Computed values

At the MS2 level, ordered Mg0.2Zn0.8S0.8Te0.2 (space group I-4m2, no. 119) (remark: doubtful: it includes the strain energy of another functional's geometry) shows a formation energy of -0.83 eV/atom.
At the GGA-PBEsol level, Ta2TiCo9 (space group R3m, no. 160) shows a formation energy of -0.28 eV/atom.
When SnS (Pnma) is measured, the formation enthalpy is -110 kJ/mol (298 K, thermochemical tables). According to mBEEF, NaCl-type tin(II) sulfide has a formation energy of -0.32 eV/atom.
At the PET-MAD-S 1.6 (machine-learned potential) level, Na2CuSbS4 (space group I-42m, no. 121) shows a formation energy of -0.67 eV/atom.